Computed values

compound & space group & case & method & remark & result & lab value \\
\hline
KGeO$_6$I & #149 & +1.2% uniaxial strain parallel to [1-100] & HSE & - & atomic volume 14.9 Å3/atom & - \\
Li$_4$HF$_3$ & #221 & - & GGA-PBEsol & - & hole eff. mass (directional harmonic avg.) 1.945 m₀; polycrystalline shear modulus in the Voigt-Reuss-Hill approximation 48.52 GPa; Hill-averaged Young's modulus 115.3 GPa; single-crystal elastic constant C11 111.6 GPa; single-crystal elastic constant C12 36.68 GPa & - \\
LaYCu$_2$O$_2$Te$_2$ & #99 & - & MACE-MPA-0 (machine-learned potential) & - & enthalpy of formation -1.92 eV per atom & - \\
Hf$_3$CN$_2$ & #164 & - & mBEEF & - & density of states within about 0.2 eV of the Fermi energy 0.262 states/eV per atom & - \\
Sc$_4$LiCu & #65 & - & r²SCAN & without LO-TO splitting & highest-frequency Γ mode without LO–TO splitting 376 cm^-1 & - \\
magnetite (Fe3O4) & Fd-3m & at 20 GPa & r²SCAN & - & atomic volume 9.9 Å3/atom & Fe3O4 (Fd-3m) at ambient pressure: volume 10.57 Å³/atom (diffraction) \\
cassiterite (tin(IV) oxide) & - & under biaxial strain of -1% in the (110) plane & HSE & - & calculated bandgap 3.01 eV & unstrained SnO2 (rutile, P42/mnm): band gap 3.8 eV (powder, UV-vis-NIR diffuse reflectance) \\
Ba3SrAg4Se6 & Cm & - & B3PW91 & - & calculated bandgap 2.33 eV & - \\